DFT results

DFT (r2SCAN) run on Cu2HgSiSe2Te2 in C2 finished: a-axis lattice constant = 12.73 Å, b-axis length = 5.963 Å, lattice parameter c = 5.942 Å, mass density = 6.338 g/cc, avg. NN distance r_NN = 2.453 Å, interaxial angle β in the conventional cell = 116.7 °
DFT (r2SCAN) run on Al2NP in No. 156, biaxially strained by +0.5% in the (0001) plane finished: a-axis lattice constant = 3.499 Å, lattice parameter c = 11.37 Å, mass density = 2.726 g/cc, avg. NN distance r_NN = 2.040 Å, minimum first-shell distance around Al = 1.863 Å, longest center-to-vertex distance in the Al coordination polyhedron = 2.361 Å
DFT (r2SCAN) run on V2Pd in P4/nmm, at 2 GPa finished: a-axis lattice constant = 2.961 Å, lattice parameter c = 9.349 Å, mass density = 8.439 g/cc, avg. NN distance r_NN = 2.561 Å, minimum first-shell distance around Pd = 2.575 Å, longest center-to-vertex distance in the Pd coordination polyhedron = 2.978 Å
r2SCAN+D3(BJ) run on Pt2TaS3Se3 in No. 8 finished: a-axis lattice constant = 12.95 Å, b-axis length = 3.551 Å, lattice parameter c = 8.381 Å, mass density = 8.091 g/cc, avg. NN distance r_NN = 2.425 Å, interaxial angle β in the conventional cell = 105.6 °
hybrid DFT (HSE06) run on alpha-Al4SiC4, uniaxial [1-100] strain of +3% finished: a-axis lattice constant = 3.338 Å, lattice parameter c = 21.60 Å, mass density = 2.991 g/cc, avg. NN distance r_NN = 1.937 Å, minimum first-shell distance around Al = 1.907 Å, longest center-to-vertex distance in the Al coordination polyhedron = 2.216 Å; vs lab value: unstrained Al4SiC4 (hexagonal, P63mc): density 3.03 g/cm³; unstrained Al4SiC4 (hexagonal wurtzite-type Al4SiC4, P63mc): a = 3.281, c = 21.704 Å (single crystal, XRD and TEM)
DFT (r2SCAN) run on Zr3N4 in No. 12 (remark: doubtful: two programs disagree under PBEsol) finished: a-axis lattice constant = 10.70 Å
hybrid DFT (HSE06) run on ZnRuCs2C6N6 in No. 225 finished: a-axis lattice constant = 10.65 Å, mass density = 3.238 g/cc, avg. NN distance r_NN = 1.610 Å
DFT (r2SCAN) run on LaAg2SnGe in I4mm finished: a-axis lattice constant = 4.454 Å, lattice parameter c = 11.49 Å, mass density = 7.957 g/cc, avg. NN distance r_NN = 2.793 Å
DFT (r2SCAN) run on MgCd4S2Se3 in R3m finished: a-axis lattice constant = 4.232 Å, lattice parameter c = 52.01 Å, mass density = 4.787 g/cc, avg. NN distance r_NN = 2.572 Å
DFT (r2SCAN) run on Sc2InAlN4 in Pm, +0.5% biaxial strain in the (010) plane finished: a-axis lattice constant = 5.270 Å, b-axis length = 3.419 Å, lattice parameter c = 6.046 Å, mass density = 4.386 g/cc, avg. NN distance r_NN = 2.005 Å, minimum first-shell distance around In = 2.164 Å
DFT (r2SCAN) run on NbLiO2 in No. 194, uniaxial [11-20] strain of +3% finished: a-axis lattice constant = 2.909 Å, lattice parameter c = 10.38 Å, mass density = 5.653 g/cc, avg. NN distance r_NN = 2.090 Å, minimum first-shell distance around O = 2.079 Å, longest center-to-vertex distance in the O coordination polyhedron = 2.157 Å; vs lab value: unstrained NbLiO2 (hexagonal, P63/mmc): a = 2.906, c = 10.447 Å (X-ray powder diffraction)
DFT (r2SCAN) run on Cu4PdNb in No. 216 finished: a-axis lattice constant = 6.764 Å, mass density = 9.735 g/cc, avg. NN distance r_NN = 2.525 Å